## MoSnO4 [No. 198], ISPIN = 1
r2SCAN+U+rVV10 results
ΔHf: -1.8 eV atom⁻¹

## VFe3O7 [No. 146]
r2SCAN+U results
ΔHf: -1.9 eV atom⁻¹

## AgCrZr2 [No. 85]
r²SCAN results
ΔHf: 0.0 eV atom⁻¹

## Tc2Nb4O15 [No. 2]
r²SCAN results
ΔHf: -2.4 eV atom⁻¹

## IrCo4Fe [No. 187]
r²SCAN results
ΔHf: 0.1 eV atom⁻¹

## ZnSr2I6 [No. 7]
r²SCAN results
ΔHf: -1.5 eV atom⁻¹

## RuInSrO5 [No. 2]
r²SCAN results
ΔHf: -1.9 eV atom⁻¹

## WNbZrN5 [No. 59]
r²SCAN results
ΔHf: -1.1 eV atom⁻¹

## GaFe2La6 [No. 71]
r²SCAN results
ΔHf: -0.1 eV atom⁻¹

## Ge3Se7 [No. 2]
r2SCAN+rVV10 results
ΔHf: -0.2 eV atom⁻¹

## HfLi4F8 [No. 62]
r²SCAN results
ΔHf: -3.6 eV atom⁻¹

## MoCuO3 [No. 167]
r2SCAN+U results
ΔHf: -1.5 eV atom⁻¹

## Ir2Sc [No. 194]
r²SCAN results
ΔHf: -0.8 eV atom⁻¹
observed: Ir2Sc (Fd-3m): formation enthalpy = -198.9 kJ/mol (powder, direct synthesis calorimetry)

## FeIr [P-6m2]
r²SCAN results
ΔHf: -0.1 eV atom⁻¹

## Hf2SiN4 [No. 51]
r²SCAN results
ΔHf: -1.6 eV atom⁻¹

## Bi3GaAg3Sc [No. 156]
r2SCAN+rVV10 results
ΔHf: -0.2 eV atom⁻¹

## HfSe7P2 [No. 1]
r2SCAN+rVV10 results
ΔHf: -0.5 eV atom⁻¹

## WNi3Cu2 [P21/m]
r²SCAN results
ΔHf: 0.0 eV atom⁻¹

## CoMo3P4 [No. 6]
r2SCAN+rVV10 results
ΔHf: -0.5 eV atom⁻¹

## Mn2Mo3C [No. 213]
r²SCAN results
ΔHf: 0.0 eV atom⁻¹

## Pd4TiSc2SbTe3 [No. 111]
r²SCAN results
ΔHf: -0.9 eV atom⁻¹

## Rh2Si3Bi [No. 6]
r²SCAN results
ΔHf: -0.5 eV atom⁻¹

## CoHf2SrP4 [No. 11]
r2SCAN+rVV10 results
ΔHf: -1.1 eV atom⁻¹

## CaYFeO4 [P4/nmm]
r2SCAN+U results
ΔHf: -2.9 eV atom⁻¹

## W2NiO6 [No. 12]
r2SCAN+U results
ΔHf: -1.9 eV atom⁻¹

## Sn3HfO5 [No. 14]
r2SCAN+rVV10 results
ΔHf: -2.2 eV atom⁻¹

## Sb2O3 (antimony sesquioxide) [No. 62], ISPIN = 1
r2SCAN+rVV10 results
ΔHf: -1.4 eV atom⁻¹
observed: Sb2O3 (phase not stated): formation enthalpy = -715 kJ/mol, or -1.48 eV/atom (298 K)

## Bi4Zn3NiSc [No. 160]
r2SCAN+rVV10 results
ΔHf: 0.0 eV atom⁻¹

## MgSmBa2N3 [No. 12]
r2SCAN+rVV10 results
ΔHf: -1.0 eV atom⁻¹

## InGe2 [No. 12]
r²SCAN results
ΔHf: 0.0 eV atom⁻¹

## CmPS3 [No. 19]
r2SCAN+rVV10 results
ΔHf: -1.2 eV atom⁻¹

## Bi2SiS5 [No. 2]
r2SCAN+rVV10 results
ΔHf: -0.5 eV atom⁻¹